Calculated properties

ScAlO3 (space group R32) was studied in SCAN, where its theoretical smallest direct gap equals 5.164 eV.

Mn₂Cu₃In (space group Cmc2₁) was studied in DFT (PBE), where its lattice constant a equals 4.939 Å, its lattice constant b equals 8.977 Å and its lattice constant c equals 7.953 Å.

HgZnS₂ (space group P6₃mc) was studied in DFT (PBEsol), where its lowest optical phonon at the zone centre (negative if imaginary) equals 24.72 cm⁻¹.

AlSn (space group P6₃/mmc) (on the lattice of GaSn) was studied in WC, where its density of states within about 0.2 eV of the Fermi level equals 0.468 states/eV per atom and its mean Fermi velocity equals 10.46 10⁵ m/s.

L12 Fe₃Pt (space group Pm-3m) (+2% biaxial strain in the (001) plane) was studied in r2SCAN meta-GGA, where its density of states within about 0.2 eV of the Fermi level equals 0.740 states/eV per atom, its mean Fermi velocity equals 3.504 10⁵ m/s, its spin polarisation near the Fermi level equals -62.94 %, its largest spin moment on one atom equals 3.071 μB, its energy relative to the unstrained cell equals -11.86 meV/atom and its mean in-plane stress, positive in tension equals -3.775 GPa. Measurements on unstrained Fe3Pt (Cu3Au type, Pm-3m) find an ordered moment of 2.7 μB (for Fe, 4.2 K, atomically ordered).

AlB₃N₄ (space group Imm2) (at 3 GPa) was studied in rev-vdW-DF2, where its electron effective mass equals 0.52 m_e.

TiRhCu₂Al₈ (space group P422) was studied in SevenNet-0 (machine-learned potential) (remark: doubtful: it relaxed to a cell whose proportions differ from the given one's by over 8%), where its bulk modulus equals 102 GPa.

HfWSi₄ (space group Amm2) was studied in DFT-LDA, where its density of states within about 0.2 eV of the Fermi level equals 0.452 states/eV per atom.

Within MACE-MPA-0 (machine-learned potential), LiNiSn₂ (space group P-3m1) is found to have a formation energy of -0.24 eV/atom.

Within DFT (PBE), hafnium germanate (space group P-4m2) (on the lattice of HfZrO4) is found to have a mean distance to the nearest neighbour of 2.007 Å and a mean distance from the Ge site to its 4 nearest neighbours of 1.994 Å.

Within r²SCAN+D3(BJ), alpha-Bi2SeO5 (space group Aem2) (-1.5% biaxial strain in the (100) plane) is found to have a hole mass (harmonic mean over directions) of 1.804 m_e, an energy relative to the unstrained cell of 2.841 meV/atom and a mean in-plane stress, positive in tension of -1.710 GPa.

Within DFT (PBEsol), manganese(II) tungstate (space group P2/c) (+1.5% biaxial strain in the (100) plane) is found to have a hole mass (harmonic mean over directions) of 0.921 m_e, a largest spin moment on one atom of 4.242 μB, an energy relative to the unstrained cell of 3.268 meV/atom and a mean in-plane stress, positive in tension of 3.256 GPa. Measurements on unstrained MnWO4 (wolframite, monoclinic P2/c) find an ordered moment of 4.5 μB (for Mn, 9 K, neutron diffraction).